Task: estimate the PBE result for tetragonal Au2Hf [I4/mmm, #139] (4 GPa).
Answer: calculated Eg 0.00 eV

Task: estimate the HSE06@PBE result for NaLaSeTe [R3m].
Answer: calculated Eg 2.46 eV

Task: estimate the HSE06@PBE result for rhombohedral Tl6TeO6 [R-3, #148].
Answer: calculated Eg 2.36 eV

Measurements on unstrained LiCl (NaCl structure, Fm-3m) find a band gap of 9.4 eV.
Task: estimate the HSE06 result for rocksalt lithium chloride [Fm-3m, #225] (+1% equibiaxial strain in (001)).
Answer: calculated Eg 7.87 eV

Task: estimate the PBE result for tetragonal NbTiN2 [P4/mmm, #123] (uniaxially strained by +1% along [110], zero transverse strain).
Answer: calculated Eg 0.00 eV

Q: What does r2SCAN give for Cs3ZnBr5 [I4/mcm]?
A: The calculated Eg is 4.37 eV.

Task: estimate the PBE result for a 2D form of MoWS2Se2 (in-plane εxx = εyy = +0.8%).
Answer: calculated Eg 1.53 eV

Task: estimate the PBE0@PBE result for monoclinic SnHfSi2O8 [P2, #3] (+1% equibiaxial strain in (010)).
Answer: calculated Eg 5.76 eV

Q: What does r2SCAN give for orthorhombic In3PAsSb [Imm2, #44] (remark: doubtful: so small a gap may close between the k-points)?
A: The calculated Eg is 0.09 eV.

Task: estimate the PBEsol result for orthorhombic Nb3HfO8 [Pmmm, #47] (+1.6% equibiaxial strain in (001)).
Answer: calculated Eg 0.00 eV

Task: estimate the PBE result for monoclinic V2PtP2Br2 [C2/m, #12] (uniaxial strain ε = +1% along [100]).
Answer: calculated Eg 0.00 eV

Q: What does WC give for monoclinic Zr2HfN3 [P21/m, #11]?
A: The calculated Eg is 0.00 eV.

Q: What does TPSS give for rhombohedral PbGeSi4N8 [R3m, #160]?
A: The calculated Eg is 0.94 eV.

Q: What does HSE06 give for orthorhombic B4N3As [Pmm2, #25] (same cell size and shape as B4N3P) (remark: doubtful: the step to a band edge, which was taken from another method's bands, may not hold here)?
A: The calculated Eg is 0.96 eV.

Measurements on MgZnO2 (alloy, P63mc) find a band gap of 4.5 eV (film).
Q: What does r2SCAN give for MgZnO2 [P3m1] (+3% biaxial strain in the (0001) plane, other dimensions held)?
A: The calculated Eg is 2.19 eV.

Q: What does PBEsol give for Ga2AlAs3 [I-4m2]?
A: The calculated Eg is 0.83 eV.

In experiments on HfSiO4 (amorphous), the band gap is 6.0 eV.
Q: What does PBEsol+U give for monoclinic hafnium(IV) silicate (HfSiO4) [C2/m, #12]?
A: The calculated Eg is 4.78 eV.

Task: estimate the HSE06@PBE result for Na2TaNbO6 [R3].
Answer: calculated Eg 4.51 eV

Q: What does PBE give for a 2D form of Nb2Ta2TeSe7?
A: The calculated Eg is 0.00 eV.

Task: estimate the PBE result for tetragonal AlInSb2 [P-4m2, #115] (uniaxial strain ε = +1.6% along [001]).
Answer: calculated Eg 0.18 eV

Q: What does PW91 give for trigonal Al3PAs2 [P3m1, #156] (+1% equibiaxial strain in (0001))?
A: The calculated Eg is 1.45 eV.

Q: What does r²SCAN+rVV10 give for tetragonal Ti2ZrBa3O9 [P4mm, #99] (-3.6% equibiaxial strain in (001))?
A: The calculated Eg is 2.14 eV.

Task: estimate the HSE06@PBE result for orthorhombic Al2InN3 [Cmc21, #36].
Answer: calculated Eg 3.47 eV

Task: estimate the GW (G0W0@PBE) result for niningerite (magnesium monosulfide) (+0.75% equibiaxial strain in (111)).
Answer: calculated Eg 4.18 eV